r2SCAN gives LaFe2Al2B (P4/mmm) a number of electrons in occupied 5d states per La atom of 2.4, a band center ε_5d − E_F of occupied La states of -2.24 eV, a number of electrons in occupied 4f states per La atom of 0.1, a band center ε_4f − E_F of occupied La states of -1.76 eV, a number of electrons in occupied 3d states per Fe atom of 6.8 and a band center ε_3d − E_F of occupied Fe states of -2.39 eV. r2SCAN gives Ba₂Ni₄CuSi₄ (C2/m) an absorption cross section per particle volume (C_abs/V) for a small sphere immersed in water, 400 to 700 nm of 25 μm²/μm³ and an absorption cross section per particle volume (C_abs/V) for a small sphere immersed in water, 700 to 1350 nm of 7.1 μm²/μm³. r2SCAN gives NaEu(SO₄)₂ (P2₁/m) an effective density of states at the valence band edge at room temperature of 6.1e+20 cm^-3, a VB1–VB2 splitting in the spin channel of the VBM of 0.00 eV and an energy distance to the opposite-spin VBM of 0.07 eV. r2SCAN predicts that MgRh₆Ge₄ (P6̄m2) has an EFG tensor eigenvalue V_zz for Mg of -0.47 ×10²¹ V/m², a magnesium electric field gradient (EFG) asymmetry parameter of 0.00, a size of the Mg NMR quadrupolar coupling C_Q of 2.27 MHz and a highest pure quadrupole resonance frequency of magnesium of 0.681 MHz. r2SCAN predicts that V₆MnAl (Pm3̄) has a number of electrons in occupied 3d states per V atom of 4.0, a band center ε_3d − E_F of occupied V states of -1.55 eV, a number of electrons in occupied 3d states per Mn atom of 5.7, a band center ε_3d − E_F of occupied Mn states of -2.50 eV, a number of electrons in occupied 3p states per Al atom of 2.6 and a band center ε_3p − E_F of occupied Al states of -2.81 eV. r²SCAN+SOC gives La₂WO₆ (P2₁/c) a SOC-induced valence-band spin splitting of 0.00 meV, a valence-band spin-splitting coefficient α of 0.00 eV Å, a conduction-electron spin splitting of 0.00 meV and a conduction-band spin-splitting coefficient α of 0.00 eV Å. r²SCAN+rVV10 gives Na2HfCl6 (R-3) an average net Bader charge per Na atom of 0.88 e, an average net Bader charge per Hf atom of 2.51 e and an average net Bader charge per Cl atom of -0.71 e. r²SCAN+U predicts that V₃(PO₄)₄ (P2₁/c) has a volume magnetization μ_0M of 0.12 T. r²SCAN+SOC gives K₄Mg₃Cl₁₀ (I4/mmm) a SOC-induced valence-band spin splitting of 0.00 meV, a valence-band spin-splitting coefficient α of 0.00 eV Å, a conduction-electron spin splitting of 0.00 meV and a conduction-band spin-splitting coefficient α of 0.00 eV Å. r²SCAN shifted to the HSE06 gap gives NaCuMgS2 (P2/c) a static refractive index n(0) of 2.08, an ε_inf of 4.34, a real refractive index (589 nm) of 2.17, a zero-frequency electronic birefringence Δn(0) of 0.064, a birefringence at a wavelength of 589 nm of 0.084 and an Abbe number (ν_d) of 17. r²SCAN+rVV10 gives Na3As-type Rb₃Sb a ΔH_f of -0.5 eV/atom. r2SCAN predicts that CoTi₃S₆ (P3̄1c) has a 3d-projected local density of states at the Fermi level per eV per cobalt atom of 0.33, a 3d-projected local density of states at the Fermi level per eV per titanium atom of 0.93 and a 3p-projected local density of states at the Fermi level per eV per sulfur atom of 0.087. r²SCAN+rVV10 gives K2TlSeS (P21/m) an average volume per atom of 31 Å³ per atom. r2SCAN gives Hf8C5 (R-3m) (remark: metallic, and in good metals electrons carry most of the heat) a bulk-to-shear modulus ratio of 1.55, a longitudinal wave velocity of 5.15 km/s, a shear-wave speed c_s of 3.03 km/s, an average elastic wave velocity v_m of 3.36 km/s, a Debye temperature θ_D of 403 K and a minimum phonon thermal conductivity of 1.0 W/(m K). r2SCAN predicts that ZrCu8In3 (P3m1) has a number of electrons in occupied 4d states per Zr atom of 3.2, a band center ε_4d − E_F of occupied Zr states of -2.70 eV, a number of electrons in occupied 3d states per Cu atom of 9.7, a band center ε_3d − E_F of occupied Cu states of -3.37 eV, a number of electrons in occupied 5s states per In atom of 1.2 and a band center ε_5s − E_F of occupied In states of -6.25 eV. HSE06 gives tetragonal YNbO₄ (I4₁/a) a theoretical smallest valence-to-conduction band separation at the same k-point of 5.64 eV and a theoretical band gap including spin-orbit coupling of 5.46 eV. In the lab, YNbO4 (C2/c) shows a band gap of 4.4 eV (transmittance) and a band gap of 4.1 eV. r2SCAN predicts that Pb₂CuNpO₆ (C2/m) has a net magnetic moment μ of 0.0 μB per atom. r2SCAN predicts that Zn2TeS (P-4m2) has an average Bader volume per Zn atom of 15.0 Å^3, an average Bader volume per Te atom of 37.5 Å^3 and an average Bader volume per S atom of 27.9 Å^3. r²SCAN+rVV10 predicts that SrCaZnBi₂ (Cmc2₁) has an elastic stiffness C11 of 87.5 GPa, an elastic stiffness C12 of 33.1 GPa, an elastic stiffness C13 of 21.9 GPa, an elastic stiffness C22 of 70.6 GPa, an elastic stiffness C23 of 15.6 GPa and an elastic stiffness C33 of 54.3 GPa. r2SCAN predicts that TiPtIn₂ (Cmcm) has a DOS(E_F) of 0.30 per eV per atom. r2SCAN predicts that Ba₄ZnAl₃ (Pmm2) has a net magnetic moment μ of 0.2 μB per atom. r2SCAN gives Ti₂CuH₂ (I4/mmm) a normalized volume derivative of the magnetic moment, (V/M)(dM/dV) of 4.78 and a K of 144 GPa. r2SCAN gives K₂AgInF₆ (R3̄) an average Bader volume per K atom of 20.0 Å^3, an average Bader volume per Ag atom of 19.6 Å^3, an average Bader volume per In atom of 11.1 Å^3 and an average Bader volume per F atom of 16.0 Å^3. r²SCAN+U gives K₂MnVF₆ (Fm3̄m) an average volume per atom of 14 Å³ per atom.